DFT results

With r2SCAN+rVV10, we obtain for triclinic ReTe₂Cl₁₂ in No. 2 (remark: without LO-TO splitting) a highest Γ-point phonon frequency of 366 cm^-1.

Calculations on trigonal Sn₂Sb₂Te₅ in No. 164 with r2SCAN+rVV10 (remark: without LO-TO splitting) yield a highest Γ-point phonon frequency of 162 cm^-1.

With r2SCAN, we obtain for orthorhombic strontium molybdate(VI) (SrMoO₄) in No. 63 (remark: without LO-TO splitting) a highest Γ-point phonon frequency of 924 cm^-1. Experiment gives SrMoO4 (I41/a) a highest zone-centre phonon of 887 cm⁻¹ (powder, Raman).

With r2SCAN, we obtain for hexagonal Nb₃S₄ in No. 176 (remark: without LO-TO splitting) a highest Γ-point phonon frequency of 405 cm^-1.

Calculations on rhombohedral Ba₇Bi(BO₃)₆ in No. 148 with r2SCAN (remark: without LO-TO splitting) yield a highest Γ-point phonon frequency of 1314 cm^-1.

Calculations on orthorhombic LaInS₃ in No. 62 with r2SCAN (remark: without LO-TO splitting) yield a highest Γ-point phonon frequency of 323 cm^-1.

With r2SCAN, we obtain for triclinic Sn₅O₂(PO₄)₂ in No. 2 (remark: without LO-TO splitting) a highest Γ-point phonon frequency of 1086 cm^-1.

Calculations on Hg3Se2S in Cc with r2SCAN+rVV10 (remark: without LO-TO splitting) yield a highest Γ-point phonon frequency of 264 cm^-1.